Simulation summary

Task: estimate the r2SCAN result for a (100)-oriented film of Co3Pt2Ni4 (around 11 Å in thickness, indices relative to the ordered structure's axes, outermost Ni exchanged for Ru).
Answer: density of states within about 0.2 eV of the Fermi level 0.830 states/eV per atom, spin polarisation near the Fermi level -65.00 % and largest spin moment on one atom 2.170 μB

Q: What does HSE06 give for Mn2AlB2 (P4/mbm)?
A: The density of states within about 0.4 eV of the Fermi level is 0.153 states/eV per atom, the spin polarisation near the Fermi level is 6.85 % and the largest spin moment on one atom is 0.685 μB.
In experiments on Mn2AlB2 (Cmmm), the ordered moment is 0.71 μB (for Mn, 1.6 K, neutron powder diffraction).

Task: estimate the PBEsol result for the (001) face of orthorhombic MnCoGe (film thickness 7.0 Å).
Answer: density of states within about 0.2 eV of the Fermi level 0.704 states/eV per atom, spin polarisation near the Fermi level -18.97 % and largest spin moment on one atom 3.186 μB

Task: estimate the LDA result for the (001) face of CoNi2Al2 (I4/mmm) (film thickness 14.4 Å).
Answer: work function 5.13 eV